DFT results

Compound, Space group, Case, Theory, Remark, Result, experiment
SrTiO3, P4mm, +1.6% biaxial strain in the (001) plane, DFT-PBE, -, computed band gap E_g 1.8 eV, "unstrained SrTiO3 (perovskite): band gap = 3.2 eV (indirect, approximate)"
cubic BaZrO3, Pm-3m, at 5 GPa, DFT-r2SCAN, -, Poisson's ratio (Hill) 0.256; aggregate compressional wave velocity V_P 7.192 km/s; transverse elastic wave velocity in the polycrystal 4.120 km/s; θ_D from elastic constants 559.5 K, "BaZrO3 (Pm-3m) at ambient pressure: Poisson's ratio = 0.31, Debye temperature = 544 K (from elastic constants, ultrasonic pulse echo)"
W2V2Se7Te, P3m1, same cell size and shape as Ta2W2Se7Te, DFT (LDA), doubtful: the smearing may have much effect on the result, magnetic moment 0.1 μB per atom, -
rock-salt ScN, Fm-3m, "+2.4% biaxial strain in the (001) plane, other dimensions held", DFT-PBEsol, -, frequency of the lowest Γ-point optical mode (negative values denote imaginary frequencies) 226.7 1/cm, -
monoclinic hafnium dioxide, P2_1/c, biaxially strained by -3% in the (100) plane, DFT-PBE, doubtful, shortest Hf–neighbor distance in the first coordination shell 2.050 Å, -
V5BGe3, P6_3/mcm, -, DFT-PBE, -, volume per atom 13 Å3/atom, -
yttrium niobate (YNbO4), P-4m2, -, revPBE, doubtful, m_e* 0.62 m_0, -
Cu2CdO3, P3m1, -, RPBE, -, computed band gap E_g 0.0 eV, -
TlAuCs2I6, P4/mmm, P = 2 GPa, DFT-PBE, doubtful, electronic density of states near the Fermi level (within about 0.2 eV) 0.242 states/eV per atom, -
AlGaSc2N4, Imm2, -, DFT-PBEsol, doubtful, m_e* 0.26 m_0, -
Ge3Sn, P-4m2, -, GFN1-xTB (tight binding), -, Voigt–Reuss–Hill shear modulus 27.78 GPa; VRH-averaged elastic modulus E 73.48 GPa; c11 108.3 GPa; c12 44.01 GPa; c13 55.70 GPa; c33 94.20 GPa, -
ZnNi3C, Pm-3m, -, DFT-PBE, -, electronic density of states near the Fermi level (within about 0.2 eV) 0.836 states/eV per atom, -
La2FeScO6, P4/mmm, -, PBEsol+U, -, magnetic moment 0.2 μB per atom, -
Sr2TiRuO6, I4/m, -, SevenNet-0 (machine-learned potential), without LO-TO splitting, maximum zone-center phonon frequency (no LO-TO splitting) 727 1/cm, -
GePSe3, P21/c, -, GLLB-SC, -, computed band gap E_g 2.6 eV, -
yttrium monophosphide (YP), Fm-3m, same cell size and shape as ErP, DFT-PBEsol, -, electronic density of states near the Fermi level (within about 0.2 eV) 0.118 states/eV per atom, -